{"compound": "defect chalcopyrite CdGa2Se4", "method": "an optimally tuned hybrid (PBE-based)", "tuned share of exact exchange at short range [%]": 31.0, "spread of the Wannier function that it's tuned on [Å²]": 2.76}
{"compound": "ZnInGaO4", "space_group": "R3m", "method": "r2SCAN+rVV10", "density [g/cm³]": 6.45, "energy above competing phases [meV/atom]": 24, "cohesive energy [eV/atom]": 4.61, "observed": "ZnInGaO4 (amorphous): density = 5.9 g/cm³ (film, X-ray reflectivity)"}
{"compound": "CsSrI3", "space_group": "Cmcm", "method": "DD-RSH-CAM with spin-orbit coupling", "calculated band gap [eV]": 5.95}
{"compound": "LiNd2Si2", "space_group": "P4/mbm", "method": "r2SCAN", "bulk modulus [GPa]": 64}
{"compound": "ordered GaSb0.875As0.125(110) surface", "space_group": "F-43m", "method": "r2SCAN+rVV10", "surface energy [J/m2]": 0.69}
{"compound": "La6In2O", "space_group": "Fm-3m", "method": "r2SCAN", "surface energy of the lowest termination of the easiest face [J/m²]": 0.75, "work function of the lowest termination of the easiest face [eV]": 3.11}
{"compound": "Y3O4Br", "space_group": "Cmcm", "method": "an estimate of Ce³⁺'s light (PBEsol ΔSCF and a learned potential's force constants, scaled to measurement)", "estimated energy of Ce³⁺'s 5d-4f emission [eV]": 3.10}
{"compound": "TiV2O4(11-2) surface", "space_group": "P-1", "system": "on: anion", "method": "r2SCAN+U", "adsorption energy of H on an anion [eV]": 0.27}
{"compound": "YbMn2Sb2", "space_group": "P-3m1", "method": "r2SCAN", "bulk modulus [GPa]": 49, "observed": "bulk modulus = 42.17 GPa (single crystal, single-crystal XRD in a diamond anvil cell)"}
{"compound": "Co3Te8", "space_group": "R-3", "method": "r2SCAN", "shear modulus [GPa]": 44, "Young's modulus [GPa]": 104}
{"compound": "Sb(BF4)F4", "space_group": "P21/c", "method": "r2SCAN+rVV10", "shear modulus [GPa]": 7, "Young's modulus [GPa]": 18}
{"compound": "Nb6PdGa", "space_group": "Pm-3", "method": "r2SCAN", "energy of formation [eV/atom]": -0.20}
{"compound": "La2Be2GeO7(111) surface", "space_group": "P-421m", "method": "r2SCAN", "remark": "may be polar", "surface energy [J/m2]": 1.28}
{"compound": "Hf3Pd3Al2", "space_group": "P63/mcm", "method": "r2SCAN", "volume [Å³/atom]": 17.4}
{"compound": "In2GeSe4", "space_group": "C2/m", "system": "V on In's site", "method": "the study of a defect in HSE06 (with r2SCAN+rVV10's lattice and size correction)", "defect's acceptor level by HSE06, above the valence-band top [eV]": 0.06, "defect's deepest level by HSE06, from the nearer band edge [eV]": 0.06}
{"compound": "FeCo4Ga(11-20) surface", "space_group": "P3m1", "method": "r2SCAN", "surface energy [J/m2]": 2.17}